Computed values

rev-vdW-DF2 run on AgAu2Pb (space group Cmc21), on the lattice of AgAu2Sn finished: calculated band gap = 0.00 eV
HSE06+D3(BJ) run on ZnS2C2Se6F6 (space group R-3, rhombohedral), at 4 GPa (remark: doubtful) finished: calculated band gap = 0.28 eV
HSE06+D3(BJ) run on TaMo3S7Te (space group P3m1) finished: calculated band gap = 0.00 eV
GGA-PBEsol run on trirutile MgBi2O6, +2% biaxial strain in the (001) plane finished: calculated band gap = 0.00 eV [experimental value: unstrained MgBi2O6 (P42/mnm): optical gap = 1.61 eV (diffuse reflectance)]
HSE06+D3(BJ) run on Hf2Sn3S10 (hafnium tin sulfide) (space group C2/m, monoclinic) finished: calculated band gap = 1.26 eV
PBEsol0 run on Cd2Zn2Se3Te (space group P3m1) finished: calculated band gap = 1.34 eV
evGW0@PBEsol run on K2LiAg3V2O8 (space group P-4, tetragonal) finished: calculated band gap = 3.50 eV
mBJ run on ordered SrZr0.75Hf0.25O3 (space group P4/mmm, tetragonal), at 2 GPa finished: calculated band gap = 4.42 eV
HSE06+D3(BJ) run on ordered GaTeCl0.5Br0.5 (space group P1, triclinic), Cm order finished: calculated band gap = 1.88 eV
WC run on rock-salt RbF (space group Fm-3m) finished: calculated band gap = 5.73 eV [experimental value: optical gap = 9.5 eV (lowest absorption peak)]
GGA-PBEsol run on In2GeO2 (space group I4/mmm) finished: calculated band gap = 0.00 eV
DD-r2SCANH run on C28H32HgO9 (space group C2, monoclinic) finished: calculated band gap = 4.78 eV
r²SCAN run on strontium dioxide (space group I4/mmm, tetragonal) finished: calculated band gap = 3.49 eV
GGA-PBEsol run on Sc2In2Sb3F3 (space group C2, monoclinic) (remark: doubtful: it relaxed to a cell whose proportions differ from the given one's by over 8%) finished: calculated band gap = 0.00 eV
PBEsol+D3(BJ) run on Sr2CaCl6 (space group C2/m) finished: calculated band gap = 4.40 eV
DFT-LDA run on Sb4S2Se3Te (space group Pm) finished: calculated band gap = 0.20 eV